Computed values

[revPBE] Mg7Si4O14(OH)2 in C2: lattice parameter a = 10.436 Å, b-axis length = 11.827 Å, c lattice constant = 5.767 Å, ∠(a, c) = 126.40 °
[r2SCAN+rVV10] Se5Th2 in #60: V/N = 24.4 Å^3/atom [expt.: volume 24.07 Å³/atom (diffraction)]
[BLYP] 6H-perovskite Ba3O9Sb2Zn: ΔHf = -2.05 eV per atom
[GGA-PBEsol] CsSe3YZn in #63: ΔHf = -1.43 eV per atom